{"formula": "rhombohedral BiGaSe2Te", "sg": "R3m, rhombohedral", "xc": "LDA", "remark": "doubtful: it includes the strain energy of another functional's geometry", "heat of formation [eV atom⁻¹]": -0.3}
{"formula": "TaVP", "sg": "Pnma", "xc": "PBE", "heat of formation [eV atom⁻¹]": -0.8}
{"formula": "vacancy-ordered double perovskite Cs2HfI6", "xc": "LDA", "heat of formation [eV atom⁻¹]": -1.6}
{"formula": "tetragonal Ba3ZrOsO7", "sg": "I4mm, tetragonal", "xc": "r2SCAN+rVV10", "remark": "doubtful: it includes the strain energy of another functional's geometry", "heat of formation [eV atom⁻¹]": -2.8}
{"formula": "tetragonal RuCoNi2Si8", "sg": "P4/mmm, tetragonal", "xc": "r2SCAN", "remark": "doubtful: it includes the strain energy of another functional's geometry", "heat of formation [eV atom⁻¹]": -0.4}
{"formula": "monoclinic ZnSnN2", "sg": "Pm, monoclinic", "xc": "PET-OMAD-S (machine-learned potential)", "heat of formation [eV atom⁻¹]": 0.0}
{"formula": "cubic TiMoCo4", "sg": "F-43m, cubic", "xc": "PBE", "remark": "doubtful: it includes the strain energy of another functional's geometry", "heat of formation [eV atom⁻¹]": -0.1}
{"formula": "CuIn5S8", "sg": "F-43m", "xc": "PBEsol", "heat of formation [eV atom⁻¹]": -0.6}
{"formula": "tetragonal PbSnSSe", "sg": "P4/mmm, tetragonal", "xc": "MS2", "remark": "doubtful: it includes the strain energy of another functional's geometry", "heat of formation [eV atom⁻¹]": -0.4}
{"formula": "monoclinic Ge2Bi2Te5", "sg": "Cm, monoclinic", "xc": "PBE", "heat of formation [eV atom⁻¹]": -0.1, "measured": "Ge2Bi2Te5 (P-3m1): formation enthalpy = -210 kJ/mol, or -0.2418 eV/atom (powder, 298 K, EMF of concentration cells)"}
{"formula": "monoclinic W4Se5Te3", "sg": "Cm, monoclinic", "xc": "PBE+D3(BJ)", "heat of formation [eV atom⁻¹]": -0.4}
{"formula": "orthorhombic Cd3ZnTe4", "sg": "Cmmm, orthorhombic", "xc": "WC", "remark": "doubtful: it includes the strain energy of another functional's geometry", "heat of formation [eV atom⁻¹]": -0.2}